{"formula": "Mg₂STe", "sg": "P3m1", "case": "-2% isotropic strain within the (112̄0) plane", "xc": "SCAN", "computed band gap [eV]": 2.0}
{"formula": "Sn₃SeTe₂", "sg": "C2/m", "xc": "DFT-PBEsol", "formation energy [eV per atom]": -0.4}
{"formula": "ZrTi2N3", "sg": "P-3m1", "case": "-1.5% biaxial strain in the (0001) plane", "xc": "DFT-PBEsol", "strain normal to the (0001) plane [%]": 1.209}
{"formula": "perovskite BaZrS3", "sg": "Pnma", "case": "-3% biaxial strain in the (010) plane", "experiment": "unstrained BaZrS3 (Pnma): band gap 1.78 eV (powder, diffuse reflectance)", "xc": "PBE0@PBE", "computed smallest direct gap [eV]": 2.408}
{"formula": "Hf₃ZrO₈", "sg": "P4̄m2", "xc": "DFT (LDA)", "remark": "doubtful", "hole mass (harmonic mean over directions) [m_e]": 1.129}
{"formula": "Cu2ZnSnS4", "sg": "I-42m", "experiment": "Cu2ZnSnS4 (I-4): volume 20.02 Å³/atom (293 K, diffraction)", "xc": "revPBE+D3(BJ)", "volume [Å³ per atom]": 19}
{"formula": "LiZn", "sg": "Pm-3m", "xc": "DFT-PBEsol", "density of states within about 0.2 eV of the Fermi level [states/eV per atom]": 0.305}
{"formula": "SnSb₂Te₄", "case": "ultrathin sheet", "xc": "HSE03", "electron affinity [eV]": 4.2}